Computed values

MACE-MPA-0 (machine-learned potential) gives AlIn3Ga4As8 in R3m, no. 160 a Voigt–Reuss–Hill shear modulus of 24.65 GPa, a Hill-averaged Young's modulus of 64.57 GPa, an elastic stiffness constant C11 of 96.89 GPa, an elastic stiffness constant C12 of 39.17 GPa, an elastic stiffness constant C13 of 31.75 GPa and an elastic stiffness constant C33 of 110.7 GPa.
PBEsol predicts that MgInAlO4(11-20) in R3m, no. 160 (thickness t = 6.6 Å) has an ionization potential of 5.91 eV.
rev-vdW-DF2 predicts that Cs2PdPt2Se4 in Fmmm, no. 69 has an average volume per atom of 29.3 Å³/atom.
SevenNet-0 (machine-learned potential) gives D019 NbCo3(0001) (thickness t = 6.2 Å) a surface energy σ of 1.85 J/m^2.
PBE predicts that HfTiN2 in P2/m, no. 10 has an a of 4.412 Å, a b-axis length of 4.417 Å and a unit cell dimension c of 6.979 Å.
LDA predicts that Hg2Zn3S4Se(010) in Imm2, no. 44 (thickness t = 4.0 Å) has an E_vac − E_CBM of 3.76 eV.
LDA predicts that SnSi3(100) in Pmma, no. 51 (6.0 Å film with H-terminated surfaces) has a surface energy referenced to the bulk and molecular H2 of -0.014 J/m^2.
PBE gives neutral Al_Co (site 2 of 3) in RuCo5Al6 in P4/mmm, no. 123 (supercell size: 24 atoms) an average displacement of first-nearest-neighbor atoms away from the defect site of 0.115 Å and a maximum host-atom displacement of 0.116 Å.
AM05 predicts that the (110) surface of anatase HfO2 in I41/amd (5.7 Å film) has a calculated energy band gap of 4.11 eV. In the lab, bulk HfO2 (monoclinic, P21/c) shows a band gap of 5.8 eV.
PBEsol predicts that Al3InPAs3 in Amm2, no. 38 has a mean separation ⟨d⟩ between aluminum and its 4 closest neighbors of 2.453 Å.
PBE predicts that the (010) surface of Ti2SO in Imm2 (9.2 Å film) has a work function of 2.99 eV.
r2SCAN gives neutral Ta_Mo (14-fold site) in Ta3WMo2 in Amm2, no. 38 (pure-element reservoirs, 36-atom supercell) a defect formation energy of -0.05 eV.
MACE-MPA-0+D3(BJ) (machine-learned potential) predicts that a neutral Ti interstitial in Ba2SnTiO6 in Amm2 (30-atom cell, from the pure elements) has a defect formation energy of 4.04 eV.
PBE predicts that the (001) surface of W2MoSi6 in Immm (9.7 Å film) has a surface energy σ of 2.68 J/m^2.
r2SCAN+D3(BJ) predicts that Cl substituting for O in CsOs2O6 in I41/amd (1 in 24) has a DOS near EF (about ±0.4 eV) of 0.509 states/eV per atom.
AM05 predicts that TiNbSi4 in Amm2, no. 38 has a DOS near EF (about ±0.4 eV) of 0.409 states/eV per atom.
PET-OMAD-S (machine-learned potential) predicts that Ta5Sb2As2 in C2/m, no. 12 has a Voigt–Reuss–Hill shear modulus of 69.66 GPa, a Hill-averaged Young's modulus of 174.8 GPa, a maximum phonon frequency at Γ (simulation cell) of 258.5 1/cm, a mixing energy relative to Ta5As4 and Ta5Sb4 in the I4/m structure of -18.01 meV/atom, a ν_VRH of 0.255 and a polycrystalline longitudinal sound velocity of 4.110 km s⁻¹.
r2SCAN predicts that P substituting for O (next to 4 Mg and 2 Zn) in Mg5ZnO6 in C2/m (1 in 12) has a ΔE_sub of 8.52 eV.
PBEsol gives In2Ga9GeAs12 in P3m1, no. 156 (large pair separation) an energy change ΔE on forming the pair from isolated defects of 0.068 eV.
PBEsol predicts that MoSiC2 in P63mc has a DOS near EF (about ±0.4 eV) of 0.461 states/eV per atom.
HSE06@PBE predicts that 4H-zinc sulphide has a calculated energy band gap of 3.20 eV. In experiments on ZnS (P63mc), the band gap is 3.85 eV (4H).
PBE predicts that neutral V_Ga in Li4Au2GaAs in R3m, no. 160 (pure-element reservoirs, 32-atom supercell) (remark: doubtful: it includes the strain energy of another functional's geometry) has a defect formation energy of 1.29 eV.
RPBE predicts that Cu3Au-type Cu3Pt (remark: doubtful) has a DOS near EF (about ±0.4 eV) of 0.424 states/eV per atom.
PBE predicts that Ba4ZrTiSn2O12 in I4/mmm, no. 139 has an incompressibility of 146 GPa.
PBE+D3(BJ) gives α-PbO2-type germania(100) (thickness t = 8.6 Å) (remark: doubtful: it includes the strain energy of another functional's geometry) a surface energy σ of 2.14 J/m^2.
PBE0@PBE predicts that In2GaN3(100) in Cmc21, no. 36 (thickness t = 15.6 Å) has an ionization potential of 6.25 eV.
r2SCAN predicts that diamond cubic silicon(110) in Fd-3m, no. 227 (9.7 Å film with H-terminated surfaces) (remark: doubtful: it includes the strain energy of another functional's geometry) has a surface energy referenced to the bulk and molecular H2 of 0.147 J/m^2.
RPBE predicts that HfMoAs4(010) in Cm, no. 8 (thickness t = 6.7 Å) has a work function of 4.33 eV.
PBE+D4 predicts that P_S (site 1 of 2) in Al4TeSeS2 in P3m1, no. 156 (1/8 substitution) (remark: doubtful) has a net magnetic moment of the simulation cell (spin only) of 0.312 Bohr magnetons and a largest atomic spin magnetic moment of 0.140 Bohr magnetons.
SevenNet-l3i5 (machine-learned potential) predicts that iron arsenic sulfide in P21/c, no. 14 has an average volume per atom of 14.5 Å³/atom. In experiments on FeAsS (P21/c), the volume is 14.62 Å³/atom (diffraction).
PET-OMat-S (machine-learned potential) predicts that In6As4SbP in Cm, no. 8 has an average volume per atom of 30.2 Å³/atom.
PBEsol gives Al_Mn in MnNi3O4 in P2/m, no. 10 (1/4 substitution) a net magnetic moment of the simulation cell (spin only) of 4.991 Bohr magnetons and a largest atomic spin magnetic moment of 3.824 Bohr magnetons.